## RhInSn in I4/mmm
r2SCAN results
elastic tensor component C11: 153 GPa
elastic tensor component C12: 66.0 GPa
elastic tensor component C13: 70.8 GPa
elastic tensor component C33: 176 GPa
elastic tensor component C44: 49.9 GPa
elastic tensor component C66: 37.3 GPa

## BaSrSiO4 in P212121
r2SCAN results
first-neighbor distance r(Si–O): 1.62 angstrom
first-neighbor distance r(Sr–O): 2.52 angstrom
first-neighbor distance r(Ba–O): 2.55 angstrom

## Ba6UO8 in Fm-3m
r2SCAN+U results
Ba 5d partial density of states at the Fermi level per eV per Ba atom: 0.27
U 6d partial density of states at the Fermi level per eV per U atom: 0.029
U 5f partial density of states at the Fermi level per eV per U atom: 0.14
O 2p partial density of states at the Fermi level per eV per O atom: 0.011

## Co2Rh in Cm
r2SCAN results
bulk modulus B: 227 GPa

## Ba4RhAg in C2/c
r2SCAN+rVV10 results
DOS(E_F): 0.39 per eV per atom

## BaAg3Si in P4/nmm
r2SCAN results
reflectivity (450 nm): 52 %
reflectivity (550 nm): 56 %
reflectivity (633 nm): 55 %
reflectivity (650 nm): 55 %

## Ca10Pt7Ge3 in P6_3/mcm
r2SCAN results
cell volume per atom: 23.4 Å³/atom
measured: volume 23.32 Å³/atom (293 K, diffraction)

## Cs2YCuI6 in C2/m
r2SCAN+rVV10 results
mean atoms-in-molecules (AIM) charge on Cs: 0.84 e
mean atoms-in-molecules (AIM) charge on Y: 1.96 e
mean atoms-in-molecules (AIM) charge on Cu: 0.48 e
mean atoms-in-molecules (AIM) charge on I: -0.68 e

## Rb2TcCl6 in I4/mmm
r2SCAN+rVV10 results
electron effective mass in the ab plane: 1.6 m_0

## Ba2InGa3Ge4 in P-4m2
r2SCAN results
per-atom electron population of the occupied Ba(5p) states: 5.9
occupied Ba 5p band center relative to the Fermi level: -14.24 eV
per-atom electron population of the occupied In(5s) states: 1.2
occupied In 5s band center relative to the Fermi level: -5.76 eV
per-atom electron population of the occupied In(5p) states: 2.0
occupied In 5p band center relative to the Fermi level: -4.37 eV

## MoFeIr6 in P4/mmm
r2SCAN results
net magnetic moment μ: 0.00 Bohr magnetons per atom

## Sc5Mg4Pt4 in I4/m
r2SCAN results
elastic tensor component C11: 108 GPa
elastic tensor component C12: 81.3 GPa
elastic tensor component C13: 79.8 GPa
elastic tensor component C33: 133 GPa
elastic tensor component C44: 35.2 GPa
elastic tensor component C66: 18.4 GPa